Calculated properties

r2SCAN+rVV10 gives an atomically thin sheet of Bi$_2$InSbS$_2$Te$_4$ (remark: doubtful) an E$_{vac}$ − E$_{CBM}$ of 4.41 eV. vdW-DF2 gives the (100) surface of tungsten diphosphide (WP$_2$) in C2/m (3.7 Å film) a calculated bandgap of 0.00 eV. In experiments on bulk WP2 (Cmc21), the band gap is 0 eV (a metal, no gap). GGA-PBEsol predicts that a (100) film of TaMoGe2Si2 (about 8 Å thick (on the ordered crystal's own axes)) has a DOS near E$_F$ (about ±0.2 eV) of 0.596 states/eV per atom. GGA-PBEsol predicts that Sr2TiSnO6 in Fm-3m (remark: doubtful: it includes the strain energy of another functional's geometry) has a ΔE$_{mix}$ vs. Pm$\bar{3}$m SrTiO$_3$ and Pm$\bar{3}$m SrSnO$_3$ of -2.596 meV per atom. GGA-PBEsol predicts that ruthenium diselenide (RuSe$_2$) in Pa$\bar{3}$ has an a of 5.919 Å, a calculated density of 8.296 g cm⁻³, an average distance from each atom to its closest neighbor of 2.461 Å and a closest atom–atom distance of 2.461 Å. Measurements on it find a = 5.934 Å (pyrite) and a density of 8.25 g/cm³ (pyrite). PET-MAD-S 1.6 (machine-learned potential) predicts that Li$_7$Mg in Im$\bar{3}$m has an E$_f$ of -0.01 eV per atom. MACE-MPA-0+D3(BJ) (machine-learned potential) predicts that SnZnTe2 in R3m has a Voigt–Reuss–Hill shear modulus of 13.03 GPa, a Young's modulus (Voigt–Reuss–Hill average) of 33.85 GPa, an elastic stiffness coefficient c$_{11}$ of 55.61 GPa, an elastic stiffness coefficient c$_{12}$ of 26.19 GPa, an elastic stiffness coefficient c$_{13}$ of 12.51 GPa and an elastic stiffness coefficient c$_{33}$ of 44.56 GPa. PBE+D3(BJ) gives an atomically thin sheet of ordered W$_{0.75}$Mo$_{0.25}$Te$_{1.75}$Se$_{0.25}$ in Pm (2 layers) a calculated bandgap of 0.00 eV. GGA-PBEsol predicts that the (11$\bar{2}$0) surface of wurtzite aluminum antimonide in P6$_3$mc (10.9 Å film) has an average distance from each atom to its closest neighbor of 2.651 Å, a film thickness (nucleus to nucleus) of 9.158 Å and a closest atom–atom distance of 2.623 Å. GGA-PBEsol predicts that a phosphorus atom occupying a sulfur lattice site (P$_{\mathrm{S}}$) in ordered PbS$_{0.5}$Se$_{0.5}$ in R$\bar{3}$m (25% P) has a calculated widest DOS gap near the Fermi level E$_F$ of 0.235 eV and a calculated E$_{gap}$ (HOMO-LUMO) of 0.000 eV. Experimentally, undoped PbS0.5Se0.5 (alloy, Fm-3m) has a band gap of 0.33 eV (300 K). HSE06@PBE gives an atomically thin sheet of 1T-tin diselenide (2 layers) a calculated smallest direct gap of 1.548 eV. When bulk SnSe2 (CdI2 type, P-3m1) is measured, the smallest direct gap is 1.97 eV (single crystal, 77 K, allowed direct transitions, optical absorption edge). GGA-PBEsol gives the (11$\bar{2}$0) surface of scandium oxide (Sc$_2$O$_3$) in R$\bar{3}$ (5.4 Å film) an E$_{vac}$ − E$_{CBM}$ of 2.23 eV. GGA-PBEsol gives a silicon atom occupying a phosphorus lattice site (Si$_{\mathrm{P}}$) in zinc tin phosphide (ZnSnP$_2$) in P$\bar{4}$m2 (1 in 16) a calculated E$_{gap}$ (HOMO-LUMO) of 0.000 eV. MACE-MPA-0 (machine-learned potential) gives neutral nitrogen in an interstitial position (N$_{\mathrm{i}}$) in Hf$_2$CO in R$\bar{3}$m (28-atom cell, from the pure elements) a formation energy of -1.37 eV. r²SCAN predicts that Ag$_2$ZnSiSO$_3$ in Pc has an E$_f$ of -1.38 eV per atom. LDA gives the (100) surface of Mn2GaSi in Pmn21 (3.8 Å film) a vacuum work function of 4.62 eV.